According to r2SCAN meta-GGA, K3Cs5S2Se2 (space group Cm) (+1.2% uniaxial deformation along [100]) has a static relative permittivity of 6.7.
According to r2SCAN meta-GGA, MoMgSrRaO6 (space group F-43m) has a lowest zone-center optical phonon frequency (negative if imaginary) of 51.91 cm⁻¹, a relative permittivity ε_r (electronic contribution, averaged over directions) of 4.473, a direction-averaged n(0) of 2.115 and a double refraction (n_e − n_o) of 0.000.
At the DFT (PBEsol) level, ordered KI1.5Br0.5 (space group C2/m) shows a static relative permittivity of 7.0.
According to HSE06 hybrid DFT, intermetallic MgHf2Au3 (space group P4/mmm) (at a pressure of 10 GPa) has a calculated VBM–CBM gap of 0.00 eV.
According to DFT (PBEsol), magnesium tungsten oxide (Mg2WO5) (space group Cmcm) has a hole effective mass (harmonic mean over directions) of 1.773 m₀.
At the r2SCAN meta-GGA level, MgCd2P2 (space group P-3m1) shows a calculated minimum direct band gap of 1.040 eV.
According to r2SCAN+D3(BJ), 1T-HfS2 (ε_biax = +0.5% in the (0001) plane) (remark: without LO-TO splitting) has a highest phonon wavenumber at q = 0 (without LO–TO splitting) of 336 cm⁻¹. Measurements on unstrained HfS2 (1T, P-3m1) find a highest zone-centre phonon of 337.4 cm⁻¹ (single crystal, 300 K, Raman scattering).
According to mBJ+SOC, NaLiZnTe2 (space group P3m1) has an electron effective mass of 0.20 m₀.
At the r2SCAN meta-GGA level, Ga2NAs (space group P3m1) (ε_biax = +1% in the (11-20) plane) shows a lowest zone-center optical phonon frequency (negative if imaginary) of 53.77 cm⁻¹.
At the optB88-vdW level, Ta2Se (space group P4/nmm) shows a DOS within ~0.2 eV of E_F of 0.651 states/eV per atom.
At the r2SCAN+SOC level, potassium silver antimonide (K2AgSb) (space group Cmcm) (-1.5% uniaxial deformation along [100]) shows a calculated minimum direct band gap of 1.592 eV.
At the GFN1-xTB (tight binding) level, CSi3 (space group Cmcm) shows a cell volume per atom of 16.1 Å³ per atom.
At the r2SCAN meta-GGA level, Na2K2GeO4 (space group C2/m) shows a Ge-site bond length averaged over the 6 nearest neighbours of 2.030 Å.
According to MACE-MPA-0 (machine-learned potential), Y6Sb3Te2Se (space group C2/m) has a cell volume per atom of 28.8 Å³ per atom.
At the CHGNet 0.3.0 (machine-learned potential) level, intermetallic VFe3 (space group Pm-3m) (+1% uniaxial deformation along [111]) shows an energy difference ΔE with respect to the unstrained lattice of 0.746 meV/atom and a tension-positive uniaxial stress of 1.927 GPa.
At the DD-PBE0 level, SnGeSi2O8 (space group Immm) shows a calculated minimum direct band gap of 5.574 eV.
At the r2SCAN meta-GGA level, BaCu2HfS4 (space group I222) (+2.4% uniaxial strain along [100], other dimensions held) shows a lowest zone-center optical phonon frequency (negative if imaginary) of 30.02 cm⁻¹, a relative permittivity ε_r (electronic contribution, averaged over directions) of 5.718 and a direction-averaged n(0) of 2.391.
At the MACE-MPA-0 (machine-learned potential) level, calcium cadmium tin nitride (Ca2CdSnN) (space group P4/mmm) (remark: without LO-TO splitting) shows a highest phonon wavenumber at q = 0 (without LO–TO splitting) of 398 cm⁻¹.
At the PBEsol0 level, Pb2AlNbO6 (space group Fm-3m) (+3.6% shear strain between [001] and [110]) shows a calculated minimum direct band gap of 4.679 eV.
At the r2SCAN meta-GGA level, Pb4Cd2SeTe5 (space group P3m1) shows an electron effective mass of 0.16 m₀.
At the MACE-MPA-0 (machine-learned potential) level, AgSbO2 (space group C2/c) (remark: doubtful: it relaxed to a cell whose proportions differ from the given one's by over 8%) shows a bulk modulus B of 27 GPa.
According to DFT (PBEsol), potassium cesium phosphide (KCs2P) (space group Fm-3m) has a formation energy of -0.09 eV/atom.
At the r2SCAN meta-GGA level, ordered Sc0.5Al0.5N (space group R3m) (ε_biax = +1% in the (0001) plane) (remark: without LO-TO splitting) shows a highest phonon wavenumber at q = 0 (without LO–TO splitting) of 699 cm⁻¹.
At the DFT (PBEsol) level, intermetallic CuAuAgIn2 (space group P3m1) shows a cell volume per atom of 19.0 Å³ per atom.
At the r2SCAN meta-GGA level, intermetallic Ti2Au2InGa3 (space group Fmmm) shows a calculated density of 10.07 g/cm3, a mean nearest-neighbour distance of 2.833 Å, a cell parameter a of 7.853 Å, a cell parameter along the b axis of 8.170 Å, a c-axis lattice parameter of 8.361 Å and an average distance d_avg from In to the 12 nearest atoms of 2.874 Å.
At the DFT (PBEsol) level, intermetallic CuHf2Bi3 (space group P-4m2) shows a cell volume per atom of 22.9 Å³ per atom.
According to WC, VNiSb (space group F-43m) (at 2.5 GPa) has a magnetic moment of 0.65 μB per atom.
At the AM05 level, CdMgSSe (space group P-4m2) shows a hole effective mass (harmonic mean over directions) of 0.432 m₀.
According to HSE06 hybrid DFT, intermetallic Mo3Ru (space group P2/m) (remark: doubtful: it includes the strain energy of another functional's geometry) has a formation energy of 0.13 eV/atom.
According to MACE-MPA-0 (machine-learned potential), YAl2 (space group P6/mmm) (-1% biaxial strain in the (0001) plane) has a lowest zone-center optical phonon frequency (negative if imaginary) of 141.5 cm⁻¹.
According to r2SCAN meta-GGA, MgHg7SSe7 (space group P3m1) (remark: without LO-TO splitting) has a highest phonon wavenumber at q = 0 (without LO–TO splitting) of 289 cm⁻¹.
At the PET-MAD-S 1.6+D3(BJ) (machine-learned potential) level, Ca3WO6 (space group C2/m) (-1.5% uniaxial strain along [100]) shows an energy difference ΔE with respect to the unstrained lattice of 1.791 meV/atom and a tension-positive uniaxial stress of -2.941 GPa.